DFT results

r2SCAN+U predicts that CoMnF6 (cobalt manganese fluoride) (space group C2/c) has a ρ_calc of 3.86 g/cm3 and an E_hull (compound itself excluded from the hull) of 40 meV/atom.

DFT-r2SCAN predicts that the (112) face of intermetallic Fe4NiPd3 (space group I4/mmm) has a surface energy γ of 2.05 J/m².

DFT-r2SCAN predicts that the (103) face of intermetallic Nb2Fe (space group I4/mmm) has a work function Φ of 4.33 eV.

r2SCAN+U predicts that RuVO4 (ruthenium vanadium oxide) (space group I41md) has a ρ_calc of 5.85 g/cm3, an E_hull (compound itself excluded from the hull) of 22 meV/atom and a Fermi-level density of states of 0.23 per eV per atom.

DFT-r2SCAN gives the (10-10) face of LuTa7O19 (lutetium tantalum oxide) (space group P-6c2) a surface energy γ of 1.21 J/m².

DFT-r2SCAN gives Al4Ge3 (aluminum germanide) (space group P-4m2) (spin-paired calculation) a ρ_calc of 3.89 g/cm3, an energy of cohesion of 3.67 eV per atom and a Fermi-level density of states of 0.247 per eV per atom.

DFT-r2SCAN predicts that the (11-20) surface of Zr8NbPb3C6 (space group P63/mcm) has a surface energy γ of 1.77 J/m².

DFT-r2SCAN gives V5O6 (vanadium oxide) (space group P3112) a mean atomic volume of 10.1 Å³/atom.

diffusion Monte Carlo on cohesion (with LDA's fixed nodes, against r2SCAN) gives Be2TeSe (space group I-42d) a DMC correction to E_coh of -0.10 eV per atom.

DFT-r2SCAN gives the (102) face of Mn2Pt2AlSi (manganese platinum aluminum silicide) (space group P21/m) a work function Φ of 4.33 eV.

r2SCAN+rVV10 gives VCr2CoAs3 (space group C2/m) a mean atomic volume of 15.1 Å³/atom.

DFT-r2SCAN predicts that CuAl2-type iron digermanide has a formation energy from the elements of 0.10 eV per atom.

r2SCAN+rVV10 gives InAlN2 (space group P3m1) (no spin) a formation energy from the elements of -0.79 eV per atom.

r2SCAN+rVV10 predicts that Cu2PF (space group P6/mmm) has a magnetic moment of 0.00 μB per atom.

DFT-r2SCAN predicts that CrSi3 (chromium silicide) (space group P21/m) has a magnetic moment of 0.00 μB per atom.

In experiments on V2O(PO4) (C2/c), the ordered moment is 1.2 μB (single crystal, for V, 4 K, single-crystal neutron diffraction). In experiments on VP0.5O2.5 (alloy, C2/c), the saturation moment per atom is 0.0675 μB (2 K, magnetisation). r2SCAN+U gives V2O(PO4) (space group I41/amd) a largest atomic magnetic moment of 1.92 Bohr magnetons, a volume magnetization μ_0M of 0.65 T, a Fermi-level spin polarization magnitude of 100 % and a lowest energy among non-FM spin configurations, referenced to FM of 11.7 meV per magnetic atom.